Calculated properties

| crystal | space group | case | theory | remark | result | observed |
|---|---|---|---|---|---|---|
| Zr2SrBaO6 | No. 44 | -1.2% uniaxial strain along [001] | DFT (r2SCAN) | - | strain energy 1.680 meV per atom; axial stress under uniaxial loading (tensile positive) -2.932 GPa | - |
| SnTi2Ba3O9 | No. 123 | - | optB88-vdW | - | directional harmonic mean hole mass ⟨1/m_h*⟩⁻¹ 1.323 m_0 | - |
| PdHf2 | No. 139 | - | DFT (LDA) | doubtful: the cell isn't fully relaxed | cell volume per atom 18.3 Å³/atom | volume = 19.48 Å³/atom (diffraction) |
| CdZnSeTe | P3m1 | - | MACE-MPA-0+D3(BJ) (machine-learned potential) | - | formation energy per atom -0.42 eV/atom | - |
| SnGeSiO6 | Cc | - | RPBE | doubtful: it includes the strain energy of another functional's geometry | formation energy per atom -1.73 eV/atom | - |
| GaTlSeTe | No. 160 | - | MACE-MPA-0+D3(BJ) (machine-learned potential) | - | Voigt–Reuss–Hill shear modulus 14.85 GPa; Young's modulus E in the Hill approximation 37.78 GPa; C11 63.41 GPa; C12 23.30 GPa; C13 12.44 GPa; C33 37.51 GPa | - |
| B1 LaSe | - | - | DFT (PBEsol) | - | unit-cell edge length a 6.019 Å; density 6.637 g/cm^3; avg. NN distance r_NN 3.009 Å | a = 6.06 Å (diffraction) |
| Ge3Si3N8 | No. 6 | - | DFT (PBEsol) | - | min. N–1NN distance 1.737 Å; first-shell N bond distance (max.) 1.853 Å | - |